Computed values

CeLaRu4 (F-43m) by LDA (VWN) (remark: doubtful) → electronic density of states near the Fermi level (within about 0.2 eV) 0.992 states/eV per atom
NiCu (Cmmm), at 6 GPa by GGA-PBE (remark: doubtful) → electronic density of states near the Fermi level (within about 0.2 eV) 0.874 states/eV per atom
AgReO4 (I41/a) by LAK (remark: doubtful: it includes the strain energy of another functional's geometry) → ΔH_f -1.5 eV/atom; vs lab value: formation enthalpy = -176 kcal/mol (298 K)
HfTaNbC3 (P3m1) by GGA-PBE → lattice parameter a 3.206 Å, length of lattice vector c 7.843 Å, D_calc 11.62 g/cm³, ⟨d_NN⟩ 2.254 Å
PdPtSn2 (Pmn2_1) by LDA → electronic density of states near the Fermi level (within about 0.2 eV) 0.251 states/eV per atom
zinc-blende SiGe (F-43m), +1.5% biaxial strain in the (001) plane by GGA-PBE (remark: without LO-TO splitting) → highest optical phonon frequency at Γ 394 1/cm; vs lab value: Si0.5Ge0.5 (diamond-type random alloy, Fd-3m): highest zone-centre phonon = 490 cm⁻¹ (film, 300 K, Raman scattering)
TiMo2SnS8 (C2/m) by PET-OMat-S (machine-learned potential) (remark: without LO-TO splitting) → highest optical phonon frequency at Γ 359 1/cm
NbW2ReS8 (Pmm2), (010) biaxial strain, ε = -1.6% by GFN1-xTB (tight binding) (remark: doubtful: it relaxed to a cell whose proportions differ from the given one's by over 8%) → electronic density of states near the Fermi level (within about 0.4 eV) 0.466 states/eV per atom, E(ε) − E(0) 4.640 meV per atom, avg. in-plane stress (+ = tension) -2.891 GPa
Cd2In2O5 (P6_3/mmc), same cell size and shape as Mg2In2O5 by GGA-PBE → ⟨d_NN⟩ 2.083 Å, average distance from the Cd site to its 4 nearest neighbors 2.110 Å
YIn3N4 (C2/m) by SevenNet-0+D3(BJ) (machine-learned potential) → V/N 13 Å³ per atom
rhombohedral Sb, under an applied pressure of 1 GPa by GGA-PBEsol → temperature of fusion (T_fus) 760.0 K; vs lab value: Sb (R-3m) at ambient pressure: melting point = 630.5 °C, or 903.6 K (freezing point)
Ge2Si3C3Sn2 (P3m1) by LDA (remark: doubtful: it includes the strain energy of another functional's geometry) → ΔH_f 0.4 eV/atom
Al3PAs2 (I-4m2) by GFN1-xTB (tight binding) (remark: without LO-TO splitting) → highest optical phonon frequency at Γ 401 1/cm
Ti6Co3Al7 (Pmm2), under an applied pressure of 15 GPa by MACE-MPA-0 (machine-learned potential) → V/N 13 Å³ per atom
B1 ZrC by GGA-PBEsol → single-crystal elastic constant C44 154.6 GPa, polycrystalline Poisson's ratio ν (Hill average) 0.210, polycrystalline longitudinal sound velocity 8.292 km s⁻¹, isotropic aggregate V_S 5.022 km s⁻¹, Debye temperature from elastic constants 707.9 K; vs lab value: C44 = 159.3 GPa (rock salt, single crystal), Poisson's ratio = 0.196 (cubic, 293 K, polycrystal average from single-crystal data), longitudinal speed of sound = 8.24 km/s (298 K), Debye temperature = 587 K (diffraction)
W4S3Se5 (Cm), +1.5% biaxial strain in the (100) plane by PBE+D3(BJ) (remark: doubtful) → electron band mass 0.52 m_0
anti-CdI2-type Ti2O (P-3m1), at 6 GPa by GGA-PBE → electronic density of states near the Fermi level (within about 0.2 eV) 0.352 states/eV per atom, average electron speed at the Fermi level 3.852 10⁵ m/s
CuGaS2 (P4/mmm), uniaxial strain ∥ [001]: -2.4%, transverse dimensions constant by PBE+D3(BJ) → electronic density of states near the Fermi level (within about 0.2 eV) 0.356 states/eV per atom, average electron speed at the Fermi level 7.109 10⁵ m/s, E(ε) − E(0) 6.807 meV per atom, uniaxial stress σ (positive in tension) -6.210 GPa
rutile-type MgH2 by LDA → calculated minimum direct energy gap 4.290 eV
CuIn4 (I4/mmm) by PET-OMAD-S (machine-learned potential) → V/N 22 Å³ per atom
Pb3SnHf2O9 (P4/mmm) by GGA-PBEsol → calculated band-gap energy 2.4 eV
SnO (Pmn2_1) by MACE-MPA-0 (machine-learned potential) (remark: doubtful: it includes the strain energy of another functional's geometry) → E − E(Cmce) -43.41 meV per atom
In2GaAlN4 (Cm) by AM05 → calculated minimum direct energy gap 0.595 eV
Sr2Ag5Zn5 (P6mm) by PW91 (remark: doubtful) → electronic density of states near the Fermi level (within about 0.4 eV) 0.478 states/eV per atom
CuInW2O8 (C2/c) by GGA-PBEsol → V/N 12 Å³ per atom; vs lab value: volume = 11.68 Å³/atom (diffraction)
CrTaS2Se2 (P3m1), +1.5% biaxial strain parallel to (0001), zero out-of-plane strain by LDA → electronic density of states near the Fermi level (within about 0.2 eV) 0.572 states/eV per atom, E(ε) − E(0) 6.321 meV per atom, avg. in-plane stress (+ = tension) 3.589 GPa
In3Au5O4 (C2/m) by r²SCAN+rVV10 → electronic density of states near the Fermi level (within about 0.4 eV) 0.142 states/eV per atom
ordered WS0.5Se1.5, two-dimensional structure, uniaxial strain ε_yy = +0.8%, y in-plane and ⊥ shortest lattice vector by HSE06@PBE (remark: doubtful) → ionisation energy 5.6 eV
CoPtCu6 (P-6m2) by GGA-PBE → ΔH_f 0.1 eV/atom
SrCaTiO4 (I4mm), (001) biaxial strain, ε = -1% by GGA-PBE → strain perpendicular to the (001) plane 0.717 %
alpha-Bi2O3, +3% biaxial strain parallel to (010), zero out-of-plane strain by CHGNet 0.3.0+D3(BJ) (machine-learned potential) (remark: doubtful: it relaxed to a cell whose proportions differ from the given one's by over 8%) → E(ε) − E(0) 11.62 meV per atom, avg. in-plane stress (+ = tension) 3.766 GPa
GeC (R-3m), same cell size and shape as SiC by PET-OMat-S (machine-learned potential) → bulk modulus 229 GPa